Within r2SCAN meta-GGA, orthorhombic CaAl2Te4 (Cccm) is found to have a cell volume per atom of 32 A^3/atom.
tetragonal CrAu5 (P4/mmm) was studied in r2SCAN meta-GGA (remark: not the ground state), where its cell volume per atom equals 17 A^3/atom.
Within DFT (PBEsol), hexagonal TiAuAl (P-62m) is found to have a cell volume per atom of 16 A^3/atom.
hexagonal ZrNiAgAl (P-6m2) was studied in r2SCAN+rVV10, where its cell volume per atom equals 16 A^3/atom.
orthorhombic copper germanium selenide was studied in DFT-LDA, where its cell volume per atom equals 21 A^3/atom. As measured, Cu2GeSe3 (Cc) has a volume of 21.48 Å³/atom (293 K, diffraction).
Within r2SCAN meta-GGA, tetragonal BaSr2InO (P4/mmm) is found to have a cell volume per atom of 30 A^3/atom.
Within DFT-LDA, rhombohedral Ga3AlAs2Sb2 (R3m) ([1-100] axis strained uniaxially by -2%) is found to have a cell volume per atom of 25 A^3/atom.
Within HSE06 hybrid DFT, Na2TlPO4 (I-42m) is found to have a cell volume per atom of 15 A^3/atom.
Within TM, tetragonal NbIn2 (P4/mmm) is found to have a cell volume per atom of 21 A^3/atom.
monoclinic lithium fluorosulfate (C2/m) was studied in r2SCAN+D3(BJ), where its cell volume per atom equals 12 A^3/atom. In experiments on it, the volume is 13.50 Å³/atom (diffraction).
Within DFT (PBEsol), orthorhombic GaAl3As3Sb (Pmm2) is found to have a cell volume per atom of 24 A^3/atom.
Within PET-OMat-S (machine-learned potential), tetragonal TiRh2Al3 (P4/mmm) is found to have a cell volume per atom of 14 A^3/atom.